Computed values

Formula  Symmetry  System  Method  Remark  Result  measured
cubic Na₄AuCl₃  Pm3̄m  -  EV93  -  average electron effective mass 0.52 m0  -
Cd2SeTe  P3m1  -  vdW-DF3-opt2  without LO-TO splitting  top zone-centre optical mode 170 cm^-1  -
stannite Cu₂ZnSiTe₄  I4̄2m  -  DFT (LDA)  -  volume per atom 26 Å³/atom  -
CsRbTe  F-43m  -  DFT (PBEsol)  without LO-TO splitting  top zone-centre optical mode 79 cm^-1  -
orthorhombic LaYCu₂  Amm2  -  r2SCAN+SOC  -  average DOS within approximately ±0.2 eV of the Fermi level 0.844 states/eV per atom; average Fermi velocity 2.882 10⁵ m/s  -
monoclinic Pt₂Si₂SO₅  Cm  -  hybrid DFT (HSE06)  doubtful: it includes the strain energy of another functional's geometry  energy of mixing ΔE_mix (reference states: PtSiS₃ and PtSiO₃, both in space group C2/m) 144.8 meV per atom  -
Pt6ZnSb  Fm-3m  -  PET-OMat-S (machine-learned potential)  -  lowest zone-center optical phonon frequency (negative if imaginary) -27.82 cm^-1  -
orthorhombic Sc₅YN₆  Pmmm  -  AM05  doubtful: it includes the strain energy of another functional's geometry  formation enthalpy -2.1 eV/atom  -
half-Heusler ZrPdGe  F4̄3m  -  MS2  doubtful: the cell isn't fully relaxed  volume per atom 19 Å³/atom  -
rhombohedral In₂ScAlAs₄  R3m  -  PET-OMAD-S (machine-learned potential)  -  volume per atom 27 Å³/atom  -
rhombohedral LuSc₃GaN₅  R3m  -  PET-OMat-S (machine-learned potential)  -  bulk modulus B0 188 GPa  -
Pt5AlGa  P4/mmm  -  DFT (PBEsol)  without LO-TO splitting  top zone-centre optical mode 251 cm^-1  -
tetragonal Mg₃Ag₂In  P4/mmm  -  r2SCAN+SOC  -  volume per atom 19 Å³/atom  -
T′-phase lanthanum cuprate  -  -1.5% biaxial strain parallel to (100)  DFT (r2SCAN)  -  c lattice constant 12.43 Å; mass density 6.805 g/cm³; average nearest-neighbor distance ⟨dNN⟩ 2.197 Å; shortest La nearest-neighbour distance 2.357 Å; longest La–neighbour distance in the first coordination sphere 2.370 Å; εzz (z normal to the (100) plane) 1.399 %  unstrained La2CuO4 (Cmce): density = 7.03 g/cm³ (single crystal, annealed in N2); unstrained La2CuO4 (K2NiF4 type, I4/mmm): a = 3.79, c = 13.19 Å (oxygen excess delta, non-superconducting)
tetragonal Zr₂Al  I4/mcm  constrained to the Zr₂Si lattice  DFT (PBEsol)  without LO-TO splitting  top zone-centre optical mode 411 cm^-1  -
MgCd5S6  C222  -  DFT (r2SCAN)  -  static dielectric constant κ 9  -
trigonal La₃N₂S  P3̄m1  -  hybrid DFT (HSE06)  without LO-TO splitting  top zone-centre optical mode 377 cm^-1  -
tetragonal Cs₄Na₃LiSe₄  I4̄2m  -  PET-OMAD-S+D3(BJ) (machine-learned potential)  -  formation enthalpy -1.2 eV/atom  -
NiAs-type NbS  P63/mmc  -  DFT (r2SCAN)  -  volume per atom 16 Å³/atom  volume = 15.42 Å³/atom (diffraction)
Mg6AgGa2  P-62m  -  hybrid DFT (HSE06)  -  average DOS within approximately ±0.2 eV of the Fermi level 0.297 states/eV per atom  -
orthorhombic LiAgTe  Cmme  -  DFT (r2SCAN)  -  volume per atom 27 Å³/atom  -
Pd6CuAu2Zn3  Cmmm  -  HSE12+SOC  -  calculated bandgap energy 0.0 eV  -
La5YMo2O12  P1  -  WC  not the ground state  calculated bandgap energy 0.4 eV  -
CuPt-ordered Ga2PAs  R3m  -  DFT (PBEsol)  -  C33 158.2 GPa; C44 42.52 GPa; Hill-averaged Poisson ratio 0.240; empirical Vickers hardness estimate 7.236 GPa; longitudinal sound velocity vl (polycrystalline) 5.423 km s⁻¹; transverse elastic wave velocity in the polycrystal 3.170 km s⁻¹  -